Calculated properties

rhombohedral SrTa₂O₃(BO₃)₂ (No. 155) by r2SCAN with spin-orbit coupling -> electronic band gap Eg at the r²SCAN+SOC level 4.32 eV
orthorhombic Na₃NbO₄ (No. 31) by DFT (r2SCAN) -> modulus of rigidity (G) 16 GPa, elastic modulus 44 GPa
monoclinic Sr₂NiIrO₆ (No. 12) by PBE+U -> mass per unit volume 6.86 g/cc
scheelite-type LuVO4 (I41/a) by hybrid DFT (HSE06) -> calculated energy gap 4.2 eV; vs expt.: LuVO4 (I41/amd): band gap 3.87 eV (luminescence excitation spectra)